Calculated properties

maldonite (Au₂Bi) | HSE06 with spin-orbit coupling | calculated band gap 0.00 eV; vs expt.: band gap = 0 eV (a metal, no gap)
CsAuTe (Pmma, orthorhombic) | DFT-HSE06 | calculated band gap 1.78 eV
Y₂Pd₄Ga₃ (Cmce, orthorhombic) | DFT-r2SCAN | calculated band gap 0.00 eV
Fe₆CoGe (R3m, rhombohedral) | DFT-r2SCAN | calculated band gap 0.00 eV
CuAlOSe (P4/nmm) | DFT-HSE06 | calculated band gap 0.00 eV
In₂Ga₄O₉ (C2/m, monoclinic) | TASK | calculated band gap 3.57 eV
ordered Hg₀.₂Cd₀.₈S (R3m, rhombohedral) | DFT-HSE06 | calculated band gap 1.54 eV
RbCdAuS₂ (Pcca, orthorhombic) | DFT-HSE06 | calculated band gap 2.97 eV; vs expt.: RbCdAuS2 (orthorhombic): band gap = 2.81 eV
SiTe₈Se₇O₃₂ (P1, triclinic) | r2SCANh | calculated band gap 4.25 eV
Ba₂ZnSb₂ (Ibam, orthorhombic) | DFT-HSE06 | calculated band gap 0.80 eV
HfGe₂O₆ (Pbcn, orthorhombic) | DFT-HSE06 | calculated band gap 5.01 eV
GdBiSe₃ (R3m, rhombohedral) | r2SCAN+rVV10 | calculated band gap 1.30 eV
8H-SiC (P63mc) | GW (G0W0 from r2SCAN) | calculated band gap 3.01 eV; vs expt.: band gap = 2.86 eV (8H, indirect, exciton gap)
chalcostibite CuSbS2 (Pnma) | DFT-HSE06 | calculated band gap 1.59 eV; vs expt.: band gap = 1.5 eV
Ti₃Cu₄ (I4/mmm, tetragonal) | DFT-PBEsol | calculated band gap 0.00 eV
CaAgBi (P63mc) | HSE06 with spin-orbit coupling | calculated band gap 0.00 eV
hexagonal gallium monosulfide | HSE06+D3 | calculated band gap 2.18 eV; vs expt.: band gap = 2.5 eV
ordered ZnTe₀.₂Se₀.₈ (I4̄m2, tetragonal) | DD-RSH-CAM with spin-orbit coupling | calculated band gap 2.37 eV
CsDy₅S₈ (C2/m, monoclinic), start: r²SCAN | GW (G0W0 from r2SCAN) (remark: 4f levels left out) | calculated band gap 3.70 eV
PbTb4Te3 (Pm-3m) | DFT-HSE06 (remark: 4f levels left out) | calculated band gap 0.00 eV
barium copper sulfide fluoride (P4/nmm, tetragonal) | r2SCAN+rVV10 | calculated band gap 1.84 eV; vs expt.: band gap = 3.2 eV (P4/nmm, 298 K, bulk, undoped)
La₈NbV₇O₃₂ (P1, triclinic) | DFT-HSE06 | calculated band gap 5.25 eV
AgMgGaTe₃ (Cm, monoclinic) | DFT-HSE06 | calculated band gap 1.01 eV
ordered Ga₀.₅Al₀.₅Sb (P4̄m2, tetragonal) | TASK | calculated band gap 1.13 eV